First-principles data

- CdHg2Zn2Te5 (Imm2, no. 44), +2.25% [100] uniaxial strain: r²SCAN (remark: without LO-TO splitting) highest-frequency Γ mode without LO–TO splitting 173 cm-1
- PbFCl (F-43m, no. 216): LDA (remark: without LO-TO splitting) highest-frequency Γ mode without LO–TO splitting 210 cm-1
- corundum-type In2O3 (R-3c): LDA (remark: without LO-TO splitting) highest-frequency Γ mode without LO–TO splitting 608 cm-1; vs measured: highest zone-centre phonon = 590 cm⁻¹ (the highest Raman-active mode, of Eg symmetry, at room temperature, by Raman scattering, on a powder)
- ScAlO3 (R-3): WC (remark: without LO-TO splitting) highest-frequency Γ mode without LO–TO splitting 692 cm-1
- WTe2, free-standing 2D crystal: PET-OMat-S+D3(BJ) (machine-learned potential) (remark: without LO-TO splitting) highest-frequency Γ mode without LO–TO splitting 247 cm-1
- TiTaSi2 (P-6m2, no. 187), under uniaxial strain of +2.4% in the [001] direction, other dimensions fixed: GGA-PBEsol (remark: without LO-TO splitting) highest-frequency Γ mode without LO–TO splitting 405 cm-1
- NaLaZr2O6 (Amm2): SevenNet-0 (machine-learned potential) (remark: without LO-TO splitting) highest-frequency Γ mode without LO–TO splitting 743 cm-1
- NbFeSb (F-43m, no. 216): LDA (remark: without LO-TO splitting) highest-frequency Γ mode without LO–TO splitting 275 cm-1
- GaP: r²SCAN (remark: without LO-TO splitting) highest-frequency Γ mode without LO–TO splitting 368 cm-1; vs measured: highest zone-centre phonon = 367.3 cm⁻¹ (zinc blende, 300 K, Raman scattering)
- Bi2Te3, free-standing 2D crystal, ε_biax = +0.5% in plane: GGA-PBEsol (remark: without LO-TO splitting) highest-frequency Γ mode without LO–TO splitting 146 cm-1
- WRuIrCo (Pmmm): GGA-PBEsol (remark: without LO-TO splitting) highest-frequency Γ mode without LO–TO splitting 220 cm-1
- rutile GeO2 (P42/mnm, no. 136): GGA-PBEsol (remark: without LO-TO splitting) highest-frequency Γ mode without LO–TO splitting 817 cm-1; vs measured: highest zone-centre phonon = 870 cm⁻¹ (rutile, single crystal, nonpolarized backscattering Raman)
- IrPdSi2 (Pmc21, no. 26): MACE-MPA-0 (machine-learned potential) (remark: without LO-TO splitting) highest-frequency Γ mode without LO–TO splitting 374 cm-1
- Ta3GeSi5 (Cm): PET-OMat-S (machine-learned potential) (remark: without LO-TO splitting) highest-frequency Γ mode without LO–TO splitting 338 cm-1
- CaC2-type BaO2, +1.6% biaxial strain parallel to (100): GGA-PBEsol (remark: without LO-TO splitting) highest-frequency Γ mode without LO–TO splitting 909 cm-1; vs measured: unstrained BaO2 (I4/mmm): highest zone-centre phonon = 843 cm⁻¹ (powder, Raman)
- rock-salt AgCl (Fm-3m): LDA (remark: without LO-TO splitting) highest-frequency Γ mode without LO–TO splitting 132 cm-1; vs measured: highest zone-centre phonon = 119 cm⁻¹ (25 K, far-infrared reflection)
- double perovskite La2CrFeO6 (R-3, no. 148): MACE-MPA-0+D3(BJ) (machine-learned potential) (remark: without LO-TO splitting) highest-frequency Γ mode without LO–TO splitting 547 cm-1
- NbTa3Si4 (Pmm2, no. 25): PET-OMAD-S (machine-learned potential) (remark: without LO-TO splitting) highest-frequency Γ mode without LO–TO splitting 408 cm-1
- wurtzite CdSe (P63mc): GGA-PBE (remark: without LO-TO splitting) highest-frequency Γ mode without LO–TO splitting 175 cm-1
- InGaAlSb3 (P3m1): GGA-PBEsol (remark: without LO-TO splitting) highest-frequency Γ mode without LO–TO splitting 312 cm-1
- zinc-blende SiGe, -1.5% biaxial strain parallel to (001): GGA-PBE (remark: without LO-TO splitting) highest-frequency Γ mode without LO–TO splitting 408 cm-1; vs measured: Si0.5Ge0.5 (diamond-type random alloy, Fd-3m): highest zone-centre phonon = 490 cm⁻¹ (film, 300 K, Raman scattering)
- CdI2-type PdTe2, -3% biaxial strain parallel to (0001): GGA-PBE (remark: without LO-TO splitting) highest-frequency Γ mode without LO–TO splitting 185 cm-1
- CaTiO2Te (P3m1, no. 156): GGA-PBE (remark: without LO-TO splitting) highest-frequency Γ mode without LO–TO splitting 549 cm-1
- Ga4Al2N5P (P3m1, no. 156): PET-OMAD-S (machine-learned potential) (remark: without LO-TO splitting) highest-frequency Γ mode without LO–TO splitting 763 cm-1